Computed values

compound  space group  system  lab value  theory  remark  magnetization M [Bohr magnetons per atom]
Co₅Si  P4/mmm  -  -  LDA  -  0.98
TiNb2Co4Ag  C2/m  -  -  PBEsol  -  0.29
TaRu₃  -  (0001) film, ~9 Å thick, outermost Ru replaced by Co  -  HSE06  doubtful: the cells may be in different spin or electronic states, so their differences needn't come from the stated change  0.65
rhombohedral NdOF  R-3m  (0001) surface, 6.5 Å film  -  PBEsol  -  1.00
Cs₄CdFeF₈  Cmmm  -  -  PBEsol+U  -  0.29
LuVO₃  Pnma  (001) face, thickness t = 10.3 Å  -  WC  -  0.40
ZrTiCu  -  (110) film, ~9 Å thick, outermost Cu replaced by Li  -  PBEsol  -  0.25
UAsS  I4/mmm  -  UAsS (P4/nmm): saturation moment per atom = 0.39 μB (4.2 K, spontaneous moment from easy-axis magnetisation)  r2SCAN  -  0.89